Simulation summary

MgZnS2 (space group P-4m2), +1.5% biaxial strain in the (001) plane / vdW-DF3-opt2 / calculated electronic band gap: 2.36 eV
In3Al3S2Te4 (space group Cm) / HSE06+D3(BJ) / calculated electronic band gap: 1.91 eV
LuCo2In (space group Pmma) / AM05 / calculated electronic band gap: 0.00 eV
SrSi2-type barium silicide, -1.5% biaxial strain in the (001) plane / r2SCAN (remark: doubtful: the gap is so narrow that the bands may be crossed or inverted) / calculated electronic band gap: 0.11 eV; vs measured: unstrained BaSi2 (orthorhombic BaSi2 type, Pnma): band gap = 1.3 eV (300 K, indirect)
ScIn2AlN4 (space group I4/mmm) / MS-PBEl / calculated electronic band gap: 1.00 eV
Hf2Ge (space group I4/mcm), +1.6% biaxial strain in the (110) plane, other dimensions held / EV93 / calculated electronic band gap: 0.00 eV; vs measured: unstrained Hf2Ge (I4/mcm): band gap = 0 eV (metallic, no gap)
ordered Hf0.75Ti0.25S2 (space group R-3m) / GW (G0W0@r2SCAN) / calculated electronic band gap: 1.67 eV
Mg8Pd2Ag4SnSi (space group C2/m) / mTASK / calculated electronic band gap: 0.00 eV
Rh3Al4 (space group R-3m) / HSE06 / calculated electronic band gap: 0.00 eV
tetragonal CHN, at 3 GPa / vdW-DF-cx / calculated electronic band gap: 6.23 eV
Rb2NbBr2I4 (space group C2/m), +1.5% uniaxial strain along [100] / vdW-DF3-opt1 / calculated electronic band gap: 0.00 eV
BiSbTe (space group P4/nmm) / HSE06 / calculated electronic band gap: 0.00 eV